First-principles data

[PBE+D3(BJ)] Sn5S3Se7 [Cm]: a-axis lattice constant = 22.93 Å, cell length b = 3.785 Å, unit cell dimension c = 8.868 Å, mass per unit volume = 5.593 g/cm3, nearest-neighbor distance averaged over all atoms = 2.652 Å, conventional-cell β = 106.5 deg
[PBE+D3(BJ)] W2SSe3 [P-6m2]: a-axis lattice constant = 3.247 Å, unit cell dimension c = 25.26 Å, mass per unit volume = 9.165 g/cm3, nearest-neighbor distance averaged over all atoms = 2.495 Å
[r²SCAN] Hf2V2Si3Ge [Pm]: a-axis lattice constant = 5.045 Å, cell length b = 3.637 Å, unit cell dimension c = 7.106 Å, mass per unit volume = 8.312 g/cm3, nearest-neighbor distance averaged over all atoms = 2.498 Å, conventional-cell β = 109.4 deg
[PBE+D3(BJ)] H4MgZnO4 [C2/m], -0.75% uniaxial strain along [010]: a-axis lattice constant = 10.71 Å, cell length b = 3.161 Å, unit cell dimension c = 5.535 Å, mass per unit volume = 3.261 g/cm3, nearest-neighbor distance averaged over all atoms = 1.197 Å, shortest center-to-vertex distance in the Zn coordination polyhedron = 2.116 Å
[GGA-PBE] K5RbS6 [Amm2]: a-axis lattice constant = 5.991 Å, cell length b = 14.98 Å, unit cell dimension c = 8.609 Å, mass per unit volume = 2.034 g/cm3, nearest-neighbor distance averaged over all atoms = 2.685 Å, shortest center-to-vertex distance in the K coordination polyhedron = 3.157 Å
[GGA-PBEsol] ReMoO6 [P4mm]: a-axis lattice constant = 5.330 Å, unit cell dimension c = 3.802 Å, mass per unit volume = 5.813 g/cm3, nearest-neighbor distance averaged over all atoms = 1.841 Å, shortest center-to-vertex distance in the O coordination polyhedron = 1.795 Å, longest O–neighbour distance in the first coordination sphere = 2.007 Å
[GGA-PBE] indium monotelluride (InTe) [Fm-3m]: a-axis lattice constant = 6.285 Å, mass per unit volume = 6.484 g/cm3, nearest-neighbor distance averaged over all atoms = 3.143 Å; vs measured: a = 6.16 Å (diffraction); InTe (I4/mcm): density 6.29 g/cm³ (298 K)
[GGA-PBEsol] cubic PbZrO3 [Pm-3m], started as Pm-3m: a-axis lattice constant = 4.134 Å, mass per unit volume = 8.144 g/cm3, nearest-neighbor distance averaged over all atoms = 2.238 Å, closest interatomic contact involving lead = 2.923 Å; vs measured: a = 4.16 Å (cubic perovskite, paraelectric, 523 K), density 7.9826 g/cm³ (cubic perovskite, 520 K, X-ray density from lattice constant)
[GGA-PBEsol] HfMoO5 [I4mm], at 7.5 GPa: a-axis lattice constant = 5.231 Å, unit cell dimension c = 9.207 Å, mass per unit volume = 4.672 g/cm3, nearest-neighbor distance averaged over all atoms = 1.826 Å, shortest center-to-vertex distance in the Hf coordination polyhedron = 1.928 Å, longest Hf–neighbour distance in the first coordination sphere = 1.981 Å
[DFT-LDA] Ag2Cu2PF [P4mm]: a-axis lattice constant = 4.158 Å, unit cell dimension c = 4.989 Å, mass per unit volume = 7.562 g/cm3, nearest-neighbor distance averaged over all atoms = 2.227 Å, shortest center-to-vertex distance in the F coordination polyhedron = 2.167 Å, longest F–neighbour distance in the first coordination sphere = 2.424 Å
[GGA-PBE] PdNi2Sn2 [Pmma]: a-axis lattice constant = 5.419 Å, cell length b = 4.197 Å, unit cell dimension c = 7.184 Å
[GGA-PBEsol] PtNiTe2 [R3m], +1.6% biaxial strain in the (0001) plane: a-axis lattice constant = 3.931 Å, unit cell dimension c = 18.80 Å, mass per unit volume = 10.08 g/cm3, nearest-neighbor distance averaged over all atoms = 2.545 Å, shortest center-to-vertex distance in the Pt coordination polyhedron = 2.590 Å, longest Pt–neighbour distance in the first coordination sphere = 2.616 Å